GaSb-I, (001) biaxial strain, ε = +1% / DFT-PBEsol (remark: without LO-TO splitting) / highest optical phonon frequency at Γ 220 cm⁻¹; vs observed: unstrained GaSb (zinc blende, F-43m): highest zone-centre phonon = 225.6 cm⁻¹ (Raman scattering)
tetragonal rutile SnO2, +3.6% biaxial strain in (001), no Poisson relaxation / PET-OMat-S+D3(BJ) (machine-learned potential) (remark: without LO-TO splitting) / highest optical phonon frequency at Γ 640 cm⁻¹; vs observed: unstrained SnO2 (rutile, P42/mnm): highest zone-centre phonon = 777 cm⁻¹ (single crystal, B2g mode)
ZrS2, nanosheet, constrained to the SnS2 lattice / CHGNet 0.3.0 (machine-learned potential) (remark: without LO-TO splitting) / highest optical phonon frequency at Γ 301 cm⁻¹
rutile-type MgF2 / DFT-PBE (remark: without LO-TO splitting) / highest optical phonon frequency at Γ 494 cm⁻¹; vs observed: highest zone-centre phonon = 515 cm⁻¹ (polarized Raman scattering at room temperature)
ScAlN2 [P3m1], +3.6% uniaxial strain along [11-20], other dimensions held / DFT-PBE (remark: without LO-TO splitting) / highest optical phonon frequency at Γ 630 cm⁻¹
monoclinic SnGa4O8 [C2/m] / GFN1-xTB (tight binding) (remark: without LO-TO splitting) / highest optical phonon frequency at Γ 647 cm⁻¹
AuAg4 [R-3m] / EAM (force field) (remark: without LO-TO splitting) / highest optical phonon frequency at Γ 164 cm⁻¹
Pb2AlTaO6 [P4/mmm] / SevenNet-l3i5 (machine-learned potential) (remark: without LO-TO splitting) / highest optical phonon frequency at Γ 703 cm⁻¹
vacancy-ordered double perovskite PtK2Br6 [Fm-3m] / DFT-PBE (remark: without LO-TO splitting) / highest optical phonon frequency at Γ 225 cm⁻¹; vs observed: highest zone-centre phonon = 251 cm⁻¹ (cubic, powder, infrared and INS)
beta-tin Ge [I41/amd] / PET-OMAD-S (machine-learned potential) (remark: without LO-TO splitting) / highest optical phonon frequency at Γ 172 cm⁻¹; vs observed: Ge (Fd-3m): highest zone-centre phonon = 300 cm⁻¹ (at room temperature, by Raman spectroscopy, on intrinsic Ge)
orthorhombic Al2B2N3P [Amm2] / MACE-MPA-0 (machine-learned potential) (remark: without LO-TO splitting) / highest optical phonon frequency at Γ 742 cm⁻¹
orthorhombic ordered Sc0.8Ga0.2N [Immm] / SevenNet-0 (machine-learned potential) (remark: without LO-TO splitting) / highest optical phonon frequency at Γ 667 cm⁻¹
orthorhombic TiSi [Cmmm], +4.5% biaxial strain in (010), no Poisson relaxation / DFT-PBEsol (remark: without LO-TO splitting) / highest optical phonon frequency at Γ 295 cm⁻¹
tetragonal Sn2ZnSrO6 [P4/mmm] / rigid-ion Morse (force field) (remark: without LO-TO splitting) / highest optical phonon frequency at Γ 792 cm⁻¹
hexagonal diamond Si, ε_[0001] = +0.8%, uniaxial / DFT-PBEsol (remark: without LO-TO splitting) / highest optical phonon frequency at Γ 503 cm⁻¹; vs observed: unstrained Si (4-layer polytype, P63/mmc): highest zone-centre phonon = 516 cm⁻¹ (powder, Raman at room temperature)
rhombohedral SnMgCS [R3m] / PET-MAD-S 1.6 (machine-learned potential) (remark: without LO-TO splitting) / highest optical phonon frequency at Γ 672 cm⁻¹
CaF2-type CoSi2, ε = +3% along [111], all other strain components zero / GFN1-xTB (tight binding) (remark: without LO-TO splitting) / highest optical phonon frequency at Γ 311 cm⁻¹
Pb2HgTe3 [Immm] / DFT (LDA) (remark: without LO-TO splitting) / highest optical phonon frequency at Γ 109 cm⁻¹
rhombohedral Zn5Ca2O7 [R3m] / rigid-ion Morse (force field) (remark: without LO-TO splitting) / highest optical phonon frequency at Γ 721 cm⁻¹
hexagonal Na3Sb [P63/mmc], -0.75% biaxial strain in the (0001) plane / DFT-r2SCAN (remark: without LO-TO splitting) / highest optical phonon frequency at Γ 203 cm⁻¹
hexagonal GaInO3 [P63/mmc] / SevenNet-0 (machine-learned potential) (remark: without LO-TO splitting) / highest optical phonon frequency at Γ 603 cm⁻¹
orthorhombic ZnCd2Te3 [Imm2], (010) biaxial strain, ε = -2% / bond-order (force field) (remark: without LO-TO splitting) / highest optical phonon frequency at Γ 240 cm⁻¹
cubic perovskite TiSrO3, ε = +3% along [001], all other strain components zero / rigid-ion Morse (force field) (remark: without LO-TO splitting) / highest optical phonon frequency at Γ 669 cm⁻¹; vs observed: unstrained TiSrO3 (cubic perovskite, Pm-3m): highest zone-centre phonon = 544 cm⁻¹ (single crystal, 300 K, infrared ellipsometry)
cubic RbCdF3 [Pm-3m], +2.25% shear strain between [001] and [110] / DFT-PBEsol (remark: without LO-TO splitting) / highest optical phonon frequency at Γ 420 cm⁻¹
B1 VC / DFT-PBEsol (remark: without LO-TO splitting) / highest optical phonon frequency at Γ 571 cm⁻¹
SnGe2Si7 [R3m] / PET-OMat-S (machine-learned potential) (remark: without LO-TO splitting) / highest optical phonon frequency at Γ 463 cm⁻¹
cubic Ag2O, ε = +1.6% along [110], all other strain components zero / DFT-PBE (remark: without LO-TO splitting) / highest optical phonon frequency at Γ 503 cm⁻¹; vs observed: unstrained Ag2O (Pn-3m): highest zone-centre phonon = 540 cm⁻¹ (powder, 300 K, far-infrared absorption)
cubic perovskite TaSrO3 [Pm-3m] / DFT-PBEsol (remark: without LO-TO splitting) / highest optical phonon frequency at Γ 647 cm⁻¹
orthorhombic Tl2Cs2Br3Cl3 [Fmm2] / MACE-MPA-0 (machine-learned potential) (remark: without LO-TO splitting) / highest optical phonon frequency at Γ 197 cm⁻¹
trigonal ordered In0.5Ga0.5P [P3m1], (0001) biaxial strain, ε = +3% / DFT-PBE (remark: without LO-TO splitting) / highest optical phonon frequency at Γ 342 cm⁻¹; vs observed: unstrained In0.5Ga0.5P (alloy, F-43m): highest zone-centre phonon = 372 cm⁻¹ (infrared transmission)
hexagonal La2O3 [P-3m1], -2.4% biaxial strain in (0001), no Poisson relaxation / PET-OMat-S+D3(BJ) (machine-learned potential) (remark: without LO-TO splitting) / highest optical phonon frequency at Γ 457 cm⁻¹; vs observed: unstrained La2O3 (P-3m1): highest zone-centre phonon = 408 cm⁻¹ (single crystal, Raman spectroscopy)
Cs2SnI6 [Fm-3m], +2% uniaxial strain along [001] / DFT-r2SCAN (remark: without LO-TO splitting) / highest optical phonon frequency at Γ 160 cm⁻¹